Simulation summary

Ca2CO4 (Pnma, #62) / MACE-MPA-0 (machine-learned potential) / volume 12.6 Å³/atom
Ta2Cr3Ni (R-3m) / PET-OMat-S (machine-learned potential) / volume 13.6 Å³/atom
CoAuPd4Sn6 (P-3m1, #164) / MACE-MPA-0 (machine-learned potential) / volume 20.6 Å³/atom
FeIr2Ga (Fm-3m, #225), at p = 6 GPa / r2SCAN / volume 13.4 Å³/atom
LaPtPb2Si (I4mm) / PET-OMat-S (machine-learned potential) / volume 25.2 Å³/atom
LiAg3Cd2Ge2S4Se4 (C2) / HSE06 / volume 24.4 Å³/atom
NiAgPd2In2 (P3m1, #156) / HSE06 / volume 16.3 Å³/atom
NiGaSe2 (P-4m2, #115), at p = 1.5 GPa / PBEsol / volume 20.2 Å³/atom
C5H5NO3 (Pnma, #62) / rVV10 / volume 9.6 Å³/atom; vs measured: volume 10.29 Å³/atom (293 K, diffraction)
C12H8Br2AuN4 (P-1, #2), at p = 5 GPa / r2SCAN+D3(BJ) / volume 10.3 Å³/atom
V7AlN2 (Fm-3m, #225) / BEEF-vdW / volume 12.2 Å³/atom
InSb4Se7 (P-3m1) / r2SCAN+rVV10 / volume 26.8 Å³/atom